DFT results

NbP in I41md / DFT-PBE / volume: 16 Å^3/atom
monoclinic NaBiCl4 (sodium tetrachlorobismuthate) in C2/m, No. 12 / DFT (LDA) / volume: 26 Å^3/atom
monoclinic BiSb3Te6 in Pm, No. 6 / DFT (LDA) / volume: 32 Å^3/atom
orthorhombic GaAl2Sb3 in Imm2, No. 44 / MACE-MPA-0 (machine-learned potential) / volume: 30 Å^3/atom
orthorhombic WCrO6 in Amm2, No. 38 / MACE-MPA-0 (machine-learned potential) / volume: 14 Å^3/atom
monoclinic AgCu2Al3 in P2/m, No. 10 / DFT-r2SCAN / volume: 14 Å^3/atom
trigonal Cu2InAlO4 in P-3m1, No. 164 / SevenNet-0 (machine-learned potential) / volume: 12 Å^3/atom
cubic indium nitride / DFT-PBE / volume: 16 Å^3/atom; vs measured: InN (P63mc): volume 15.39 Å³/atom (diffraction)
In2Ga2P3As in Amm2 / DFT-PBEsol / volume: 23 Å^3/atom
rhombohedral HfVH4 in R-3m, No. 166 / PET-OMat-S (machine-learned potential) / volume: 8 Å^3/atom
monoclinic Nb6C5 / PET-OMAD-S (machine-learned potential) / volume: 12 Å^3/atom; vs measured: volume 12.00 Å³/atom (diffraction)
orthorhombic Ti3Nb2N5 in Immm, No. 71 / PET-OMat-S (machine-learned potential) / volume: 10 Å^3/atom
monoclinic ScCuO2 in C2/m, No. 12 / DFT-r2SCAN / volume: 13 Å^3/atom; vs measured: ScCuO2 (P63/mmc): volume 12.78 Å³/atom (200 K, diffraction)
cubic BaSrTiSnO6 in F-43m, No. 216 / PBE+U / volume: 14 Å^3/atom
monoclinic TiSiO4 (titanium orthosilicate) in P2, No. 3 / DFT-PBEsol / volume: 16 Å^3/atom
K2NiF4-type barium orthoplumbate / DFT-PBEsol / volume: 18 Å^3/atom; vs measured: volume 17.53 Å³/atom (diffraction)
1T-hafnium diselenide in P-3m1, No. 164 / PET-OMat-S+D3(BJ) (machine-learned potential) / volume: 24 Å^3/atom
Pd (palladium) / DFT-PBEsol / volume: 15 Å^3/atom; vs measured: volume 14.75 Å³/atom (diffraction)
tetragonal Hf2ZrCN2 in I4mm, No. 107 / DFT-PBEsol / volume: 12 Å^3/atom
monoclinic CdZn5TeS2Se3 in Cm, No. 8 / DFT (LDA) / volume: 22 Å^3/atom
Sr2GaSbO6 in I4/m / DFT-PBEsol / volume: 12 Å^3/atom
Zn2SSe in Pmc21 / Stillinger-Weber (force field) / volume: 21 Å^3/atom
tetragonal Al2AsSb in P-4m2, No. 115 / DFT-PBEsol / volume: 26 Å^3/atom
tetragonal BaCaHfZrO6 in I-4, No. 82 / MACE-MPA-0 (machine-learned potential) / volume: 14 Å^3/atom
PdPt3GeSi3 in Pm / DFT-PBE / volume: 16 Å^3/atom
hexagonal Hf3Fe3Pb2Ge in P-6, No. 174 / DFT-PBE / volume: 19 Å^3/atom
hexagonal Tl3Pb in P63/mmc, No. 194 / DFT (LDA) / volume: 27 Å^3/atom
In4GaAs5 in R3m / MACE-MPA-0+D3(BJ) (machine-learned potential) / volume: 28 Å^3/atom
monoclinic WMoS3Se in Cm, No. 8 / PBE+D3(BJ) / volume: 18 Å^3/atom
orthorhombic Cs2Pt3Se4 in Fmmm, No. 69 / rev-vdW-DF2 / volume: 29 Å^3/atom
hexagonal FeNi in P-6m2, No. 187 / DFT-PBE / volume: 11 Å^3/atom; vs measured: FeNi (P4/mmm): volume 11.49 Å³/atom (diffraction)
orthorhombic W3Si2Ge4 in Fmm2, No. 42 / DFT-PBEsol / volume: 14 Å^3/atom